formula, theory, result, experiment
wurtzite GaP, GW (G₀W₀@PBEsol), calculated band gap 2.10 eV, "GaP (wurtzite, P63mc): band gap 2.13 eV (nanostructure, 4 K)"
L12 Co3Pt, PBEsol, bulk modulus B_0 236 GPa, -